InSbSeTe2 (#160), 2D slab, 1 monolayer by PBEsol+D3(BJ) (remark: doubtful) → IP 4.66 eV
ZrTi (#12) by DFT-PBEsol → mean density of states in a window of roughly ±0.4 eV centred on EF 1.352 states/eV per atom
lithium alanate (#215) by hybrid DFT (HSE06) → calculated minimum direct band gap 6.572 eV
claudetite (arsenious oxide), 2D slab, 2 layers thick by HSE06@PBE → electron affinity χ 1.68 eV
anhydrous lithium hydroxide (#129), 2D slab, 2 layers thick by rev-vdW-DF2 → IP 5.16 eV
Al3As2PO12 (#5) by DFT-PBEsol → average bond length from As to its 4 closest atoms 1.706 Å, average bond length from P to its 4 closest atoms 1.538 Å
SnPtSSe3 (#6) by r²SCAN+D3(BJ) → unit-cell parameter a 5.695 Å, unit cell dimension b 3.735 Å, lattice constant c 6.437 Å, angle β between the conventional lattice vectors a and c 91.47 deg
trigermanium tetranitride (#220), substitutional C on the N site (CN), 1 out of 16 by DFT-PBE → substitution energy 2.04 eV
rock salt barium monoselenide, (001) surface plane, 6.6 Å thick film by WC (remark: doubtful: it includes the strain energy of another functional's geometry) → surface energy γ 0.31 J m-2
Ruddlesden-Popper barium orthoplumbate (#139) by HSE06@PBE → calculated minimum direct band gap 2.785 eV
Ca4Sb2Se (P-6m2), (11-20) surface, 7.4 Å film by DFT-PBE → IP 3.25 eV
BInP2 (#115), substitutional Zn on the In site (ZnIn), 1 out of 8 by DFT-PBE → unit-cell parameter a 3.551 Å, lattice constant c 5.600 Å, mean dopant–neighbour distance over the 4 closest atoms 2.367 Å, ΔV_atom/V_atom -2.176 %
InGa2Al3P3As3 (Cm) by DFT-PBEsol → average bond length from Ga to its 4 closest atoms 2.399 Å, average bond length from In to its 4 closest atoms 2.563 Å
PbCdSe2 (#31) by PBE+D3(BJ) (remark: doubtful) → electron band mass 0.25 m0
Si4Ge3Sn (P3m1), neutral Si vacancy (next to 4 Si), 32-atom cell by DFT (r2SCAN) → mean density of states in a window of roughly ±0.4 eV centred on EF 0.176 states/eV per atom
titanium(IV) oxide-B, (001) surface plane, 12.5 Å thick film by DFT-PBEsol → surface energy γ 0.57 J m-2 [lab value: TiO2 (rutile, P42/mnm): mean surface energy 2.2 J/m² (surface enthalpy)]
Hf2SnPbSi4O16 (#44) by DFT-PBE → average bond length from Pb to its 6 closest atoms 2.154 Å
Cu3TaSe2S2 (#35) by HSEsol → calculated energy gap 2.63 eV
CdAs, thin (010)-oriented layer, ≈8-Å-thick layer by DFT (r2SCAN) → electron affinity χ 3.79 eV
Rh (Fm-3m) by PBEsol+D3(BJ)-ATM → mean atomic volume 13.3 Å³/atom [lab value: volume 13.75 Å³/atom (diffraction)]
wurtzite InP (P63mc), (11-20) surface, 4.1 Å film by HSE06@PBE → IP 6.02 eV [lab value: InP (F-43m): ionisation energy 5.7 eV (photoemission threshold)]
TaMoS2Se2 (P3m1), I substituting for S (next to 3 Ta), 1 in 8 by PBE+D3(BJ) → mean density of states in a window of roughly ±0.4 eV centred on EF 0.258 states/eV per atom
WSTe (#160) by DFT (LDA) → calculated energy gap 0.56 eV
PdNiGaAl (P4mm) by DFT-PBE → mean density of states in a window of roughly ±0.2 eV centred on EF 0.361 states/eV per atom, ⟨vF⟩ 8.115 10⁵ m/s